First-principles data

Li substituting for Sn in SnS2 (I41/amd) (1 in 8) was studied in r²SCAN, where its unit-cell edge length a equals 7.299 Å, its c equals 10.65 Å, its ⟨d⟩ from the doped site to its 6 NNs equals 2.658 Å and its relative change in volume per atom equals -0.257 %.

Within GGA-PBEsol, the point defect Mn_Si in Ge₂Si (P31m) (1/12 substitution) is found to have a maximum atom-resolved spin moment of 2.972 μB.

The (11-20) surface of CsBr3 (R-3m) (12.8 Å film) was studied in r2SCAN+D3(BJ)-ATM+SOC, where its E_vac − E_VBM equals 6.4 eV.

Within HSE, Sr₂Pd₃ZnAlGa₃ (Cm) is found to have a calculated E_gap of 0.0 eV.

Within GGA-PBEsol, the point defect Ge_Sb in Cu₃SbS₄ (P-43m) (1/4 substitution) is found to have a N(E) within ~0.4 eV of E_F of 0.388 states/eV per atom.

Within r2SCAN+D3(BJ), the neutral point defect v_La in a sheet of LaH₂Cl (72-atom cell, μ_i = μ_i(pure element)) (remark: doubtful: the cell's symmetry or starting geometry may have kept it from a lower structure) is found to have a defect formation energy of 9.8 eV.

The neutral point defect v_Pt (site 2 of 5) in WRhPt₁₄ (P4/mmm) (32-site supercell) was studied in r²SCAN, where its average outward breathing displacement of the defect's nearest neighbours equals -0.046 Å and its largest displacement magnitude among host-lattice atoms equals 0.075 Å.

Within HISS, double perovskite Sr₂GdRuO₆ (remark: not the ground state) is found to have a calculated widest DOS gap near the Fermi level E_F of 3.245 eV, a calculated energy gap between occupied and unoccupied states of 3.245 eV and a maximum atom-resolved spin moment of 6.912 μB.

A (10-10) film of Na₃Sr₃Sb₂Bi (film thickness ~14 Å, plane indexed on the ordered lattice, Eu replacing the outermost Sr atoms) was studied in GGA-PBEsol, where its net magnetization equals 0.8 Bohr magnetons per atom.

The point defect Ru_V in L10 VRh (1/16 substitution) was studied in GGA-PBEsol, where its N(E) within ~0.4 eV of E_F equals 1.026 states/eV per atom, its spin polarisation near the Fermi level equals 0.31 %, its net magnetic moment of the simulation cell (spin only) equals 0.304 μB and its maximum atom-resolved spin moment equals 0.165 μB.

Within PET-OMat-S (machine-learned potential), the neutral point defect Geᵢ in Ba₂CuGa₃Ge₄ (P-4m2) (30-atom cell, μ_i = μ_i(pure element)) is found to have a defect formation energy of 1.4 eV.

Experiment gives undoped CsGaS3 (P21/c) a band gap of 2.78 eV (powder, optical absorption edge). Within r2SCAN+D4, the neutral point defect Gaᵢ in CsGaS₃ (P2₁/c) (40-site supercell) is found to have a calculated widest DOS gap near the Fermi level E_F of 1.373 eV and a calculated energy gap between occupied and unoccupied states of 0.703 eV.